DFT results

Pt₂MoS₆ [C2/m]
functional: r2SCAN+rVV10
electronic density of states near the Fermi level (within about 0.2 eV): 0.168 states/eV per atom
degree of spin polarisation around E_F: 94.83 %
maximum site-projected spin moment: 1.686 μ_B

HfSiO4 [I41/amd], -1.5% uniaxial strain along [110]
functional: BLYP
calculated bandgap energy: 5.30 eV
observed: unstrained HfSiO4 (amorphous): band gap = 6.0 eV

TiAsO₄F [C2/m], in the HfAsO₄F lattice
functional: DFT-HSE06
calculated bandgap energy: 4.48 eV

Cs₂SrSnGeSe₄ [Cm]
functional: DFT-PBEsol
formation energy from the elements: -1.05 eV per atom

Al₃NiCu₂ [P4mm]
functional: PET-OMat-S (machine-learned potential)
elastic constant C11: 133.1 GPa
elastic constant C12: 136.7 GPa
elastic constant C13: 102.6 GPa
elastic constant C33: 203.1 GPa
elastic constant C44: 91.98 GPa

Ga4Se3S [P63mc]
functional: DFT-r2SCAN
reciprocal of the direction-averaged inverse hole effective mass: 0.360 m0

Mg₄RhPd₂Ag [R3̄m], in the Mg₄RhNi₂Ag lattice
functional: optB88-vdW
electronic density of states near the Fermi level (within about 0.2 eV): 0.404 states/eV per atom

RbHgTlCl6 [P312]
functional: BLYP
remark: without LO-TO splitting
top zone-centre optical mode: 209 cm-1

NiPd₃InBi [P3m1]
functional: DFT (LDA)
electronic density of states near the Fermi level (within about 0.2 eV): 0.579 states/eV per atom

Cd₂PbSiAs₄ [I4̄2m]
functional: DFT-HSE06
calculated bandgap energy: 0.00 eV

FrKNaSb [P-3m1]
functional: TASK
calculated minimum direct band gap: 1.952 eV

FePtNi₄ [Cmmm], (100) in-plane biaxial strain of +4.5%, no out-of-plane cell relaxation
functional: DFT-PBEsol
calculated bandgap energy: 0.00 eV

Na₂BrI [P4/mmm]
functional: SevenNet-l3i5 (machine-learned potential)
Debye temperature derived from elastic moduli: 167.2 K

Sc₂AsPO₆ [R3m]
functional: r2SCAN+rVV10
remark: doubtful: it includes the strain energy of another functional's geometry
formation energy from the elements: -2.71 eV per atom

Pb3Ti2SnO9 [Cm], -4.5% uniaxial strain along [001], other dimensions held
functional: DFT-r2SCAN
average nearest-neighbor distance ⟨d_NN⟩: 2.031 Å
minimum first-shell distance around Sn: 1.993 Å
d_max from Sn to its first coordination shell: 2.120 Å

C₂H₂N₂O [Pnma], under 2 GPa pressure
functional: HSE06+D3
average volume per atom: 10.1 Å^3/atom

AgAlS2 [Ama2]
functional: DFT-PBEsol
average volume per atom: 20.8 Å^3/atom
observed: AgAlS2 (P3m1): volume = 18.14 Å³/atom (diffraction)

CBrN [I4mm], at 4 GPa
functional: optB88-vdW
calculated minimum direct band gap: 3.789 eV

B1 RbF, under uniaxial strain of +2% in the [110] direction
functional: HSEsol
calculated bandgap energy: 7.55 eV
observed: unstrained RbF (rock salt, Fm-3m): band gap = 10.3 eV (mostly low-temperature values)

Ti₂RuNi₂Si₅ [I4mm], I4mm ordered phase, 56% dissimilar pairs
functional: SevenNet-l3i5 (machine-learned potential)
remark: doubtful: it relaxed to a cell whose proportions differ from the given one's by over 8%
relative energy E_rel (reference: P4/mmm ordering): 39.88 meV/atom

BaTa₂S₆ [C2/m], biaxially strained by +1% in the (100) plane
functional: DFT-r2SCAN
average volume per atom: 27.4 Å^3/atom

CaCu₂Zn₃O₆ [P31m]
functional: DFT-r2SCAN
electronic density of states near the Fermi level (within about 0.4 eV): 0.255 states/eV per atom
degree of spin polarisation around E_F: -79.60 %
Voigt–Reuss–Hill shear modulus: 15.50 GPa
E_VRH: 44.75 GPa
elastic constant C11: 166.0 GPa
elastic constant C12: 114.6 GPa

SbS₂ [Pa3̄]
functional: DFT (LDA)
remark: doubtful: it includes the strain energy of another functional's geometry
total energy with respect to the C2/m structure: 223.6 meV/atom

Sr₂Au₃Ag₄ [Fmmm], under uniaxial strain of +0.75% in the [001] direction
functional: DFT-PBEsol
electronic density of states near the Fermi level (within about 0.2 eV): 0.331 states/eV per atom
strain energy E_s: 0.429 meV/atom
σ (uniaxial, tension positive): 0.739 GPa